r²SCANh gives BeScAlS4 (space group Pnma) an E_hull (compound itself excluded from the hull) of 30 meV/atom.

r²SCAN predicts that GeNiU (space group Imm2) has a volume of 18.3 Å³/atom.

rev-vdW-DF2 gives HfIrSb (space group Pnma) an E_form of -0.58 eV atom⁻¹.

HSE06 gives BiClH2Na6 (space group Pmn21) a computed E_g (direct) of 1.95 eV.

r²SCAN gives Cl6Eu2Sr (space group P-3) an E_form of -2.76 eV atom⁻¹.

r²SCAN predicts that AlCo4Fe3 (space group R-3m) has an E_form of -0.31 eV atom⁻¹.

When GaO6Y3 (Cmc21) is measured, the band gap is 5.49 eV (powder, UV-visible absorption). HSE06 gives GaO6Y3 (space group Cmc21) a computed band gap of 5.45 eV.

r²SCAN predicts that GeH2SrZn (space group P3m1) has a volume of 15.3 Å³/atom.